{"formula": "wurtzite MgO", "sg": "P63mc", "experimental value": "MgO (Fm-3m): Debye temperature = 945 K (300 K, from elastic constants)", "xc": "DFT (PBEsol)", "Debye characteristic temperature from elastic data [K]": 559.0}
{"formula": "rock-salt lanthanum phosphide", "xc": "DFT (PBE)", "speed of sound (longitudinal, polycrystalline) [km s⁻¹]": 5.113, "polycrystalline transverse sound velocity [km s⁻¹]": 2.990, "Debye characteristic temperature from elastic data [K]": 325.5}
{"formula": "hexagonal cadmium selenide", "experimental value": "hole mass = 0.6 m_e, shear modulus = 15.29 GPa (polycrystal, 295 K, from pulse-echo speeds of sound), Young's modulus = 50 GPa, C11 = 74.1 GPa, C12 = 46.1 GPa", "xc": "DFT (PBEsol)", "mh* (harmonic average over directions) [m₀]": 0.165, "Voigt–Reuss–Hill shear modulus [GPa]": 14.81, "Hill-averaged Young's modulus [GPa]": 40.60, "C11 [GPa]": 73.00, "C12 [GPa]": 44.56}
{"formula": "A15 SbV₃", "experimental value": "volume = 14.71 Å³/atom (diffraction)", "xc": "SevenNet-0 (machine-learned potential)", "cell volume per atom [Å³ per atom]": 15}
{"formula": "InN₃Sc₂", "sg": "I4/mmm", "case": "(001) in-plane biaxial strain of +1.5%", "xc": "DFT (PBEsol)", "lowest optical phonon frequency at Γ (imaginary shown as negative) [cm-1]": 127.9, "average lattice thermal conductivity at room temperature [W/mK]": 12.71, "basal-plane (⊥ c) lattice thermal conductivity at room temperature [W/mK]": 14.00, "isotropic average of the lattice thermal conductivity tensor at room temperature in the absence of isotopic disorder [W/mK]": 12.72}
{"formula": "GaBPSb", "sg": "P3m1", "case": "-4.5% uniaxial strain along [0001]", "xc": "DFT (PBEsol)", "Voigt–Reuss–Hill shear modulus [GPa]": 64.60, "Hill-averaged Young's modulus [GPa]": 161.3, "C11 [GPa]": 199.2, "C12 [GPa]": 56.14, "C13 [GPa]": 43.85}
{"formula": "CNNaS", "sg": "R3m", "experimental value": "CNNaS (Pnma): volume = 19.36 Å³/atom (diffraction)", "xc": "RPBE", "cell volume per atom [Å³ per atom]": 23}
{"formula": "ordered CdTe₀.₂₅S₀.₇₅", "sg": "Cm", "xc": "PBE+D3", "mh* (harmonic average over directions) [m₀]": 0.260}
{"formula": "CNNaO", "sg": "R3m", "case": "(0001) in-plane biaxial strain of -0.75%", "xc": "PBE0@PBE", "calculated electronic band gap [eV]": 6.7}
{"formula": "Mo₂Ti", "sg": "I4/mmm", "xc": "DFT (PBEsol)", "C13 [GPa]": 127.8, "C33 [GPa]": 344.2, "C44 [GPa]": 73.23, "direction-averaged Drude plasma frequency [eV]": 6.377, "ωp (basal plane) [eV]": 7.107, "ħω_p,c [eV]": 4.580}
{"formula": "Heusler AlPd₂Zr", "experimental value": "band gap = 0 eV (Heusler, a metal, no gap)", "xc": "DFT (r2SCAN)", "calculated electronic band gap [eV]": 0.0}
{"formula": "Au", "sg": "Fm-3m", "experimental value": "volume = 16.96 Å³/atom (diffraction)", "xc": "DFT (PBE)", "cell volume per atom [Å³ per atom]": 18}
{"formula": "CO₄Zr", "sg": "I4₁/amd", "xc": "DFT-LDA", "calculated direct gap Eg,dir [eV]": 4.581}
{"formula": "MgTi₂", "sg": "P6₃/mmc", "xc": "DFT-LDA", "net magnetization [μ_B/atom]": 0.0}
{"formula": "3R-tungsten diselenide", "sg": "R3m", "experimental value": "WSe2 (P63/mmc): bulk modulus = 72 GPa", "xc": "rev-vdW-DF2", "bulk elastic modulus [GPa]": 50}
{"formula": "zinc-blende Sn₀.₅Ge₀.₅", "xc": "PET-OMAD-S (machine-learned potential)", "Voigt–Reuss–Hill shear modulus [GPa]": 24.99, "Hill-averaged Young's modulus [GPa]": 64.09, "C11 [GPa]": 71.87, "C12 [GPa]": 37.76, "C44 [GPa]": 32.28, "Poisson's ratio (Hill)": 0.283}
{"formula": "Bi₂Mg₂Sr", "sg": "P-3m1", "xc": "DFT (PBEsol)", "cell volume per atom [Å³ per atom]": 31}
{"formula": "LiS₂Y", "sg": "R-3m", "xc": "MS2", "calculated direct gap Eg,dir [eV]": 3.325}
{"formula": "ordered Sn₀.₅Ge₀.₅O₂", "sg": "Cmmm", "xc": "HSE06@PBE", "calculated direct gap Eg,dir [eV]": 2.762}
{"formula": "platinum", "sg": "Fm-3m", "experimental value": "plasma energy = 5.15 eV (Drude fit by eye to infrared optical constants)", "xc": "DFT-LDA", "N(E) within ~0.2 eV of EF [states/eV per atom]": 1.713, "average Fermi velocity [10⁵ m/s]": 4.500, "direction-averaged Drude plasma frequency [eV]": 9.152, "orientation-averaged ρλ product [10⁻¹⁶ Ω m²]": 3.345}
{"formula": "BaGaHSi", "sg": "Cm", "experimental value": "BaGaHSi (P3m1): volume = 21.11 Å³/atom (diffraction)", "xc": "DFT (PBEsol)", "cell volume per atom [Å³ per atom]": 20}
{"formula": "CMoTi", "sg": "P3m1", "xc": "PET-OMat-S (machine-learned potential)", "cell volume per atom [Å³ per atom]": 13}
{"formula": "Be2C", "sg": "Fm-3m", "case": "+1.6% uniaxial strain along [111]", "xc": "PBEsol on HSE06 bands with spin–orbit coupling", "300 K electron mobility averaged over x, y and z [cm²/(V s)]": 2063, "μe along the stress axis at room temperature [cm²/(V s)]": 2042, "mean electron mobility transverse to the applied stress at room temperature [cm²/(V s)]": 2074, "hole mobility μh at room temperature (averaged over directions) [cm²/(V s)]": 902.6, "μp (∥ stress, 300 K) [cm²/(V s)]": 511.5, "mean hole mobility transverse to the applied stress at room temperature [cm²/(V s)]": 1098}
{"formula": "B₂GaN₂P", "sg": "I-4m2", "case": "(001) in-plane biaxial strain of +1.2%", "xc": "DFT (r2SCAN)", "mh* (harmonic average over directions) [m₀]": 0.353, "total energy per atom referenced to zero strain [meV per atom]": 3.349, "⟨σ∥⟩ (tension positive) [GPa]": 4.743}
{"formula": "W2CSi", "sg": "P-6m2", "xc": "DFT (PBEsol)", "remark": "without LO-TO splitting", "highest optical phonon frequency at Γ [cm-1]": 623}
{"formula": "AlB2-type YB2", "sg": "P6/mmm", "xc": "DFT (r2SCAN)", "N(E) within ~0.2 eV of EF [states/eV per atom]": 0.288, "average Fermi velocity [10⁵ m/s]": 6.477, "direction-averaged Drude plasma frequency [eV]": 5.213, "ωp (basal plane) [eV]": 5.404, "ħω_p,c [eV]": 4.808, "orientation-averaged ρλ product [10⁻¹⁶ Ω m²]": 12.15}
{"formula": "antiperovskite Ca3NBi", "sg": "Pm-3m", "experimental value": "volume = 23.36 Å³/atom (diffraction)", "xc": "r2SCAN+rVV10", "cell volume per atom [Å³ per atom]": 23}
{"formula": "gamma-vanadium dihydride", "case": "under biaxial strain of -1.5% in the (001) plane, other dimensions fixed", "xc": "PET-OMat-S (machine-learned potential)", "total energy per atom referenced to zero strain [meV per atom]": 3.450, "⟨σ∥⟩ (tension positive) [GPa]": -6.155}
{"formula": "stishovite (silicon dioxide)", "case": "under uniaxial strain of -2.4% in the [110] direction", "experimental value": "unstrained SiO2 (P42/mnm): volume = 7.77 Å³/atom (300 K, diffraction)", "xc": "non-SCC DFTB (tight binding)", "cell volume per atom [Å³ per atom]": 7}
{"formula": "B₄P₃Sb", "sg": "P-43m", "xc": "PET-OMAD-S (machine-learned potential)", "cell volume per atom [Å³ per atom]": 13}
{"formula": "TiTaCN", "sg": "P3m1", "xc": "DFT (PBEsol)", "remark": "without LO-TO splitting", "highest optical phonon frequency at Γ [cm-1]": 747}
{"formula": "cubic perovskite potassium trifluorozincate", "experimental value": "volume = 13.29 Å³/atom (diffraction)", "xc": "DFT-LDA", "cell volume per atom [Å³ per atom]": 13}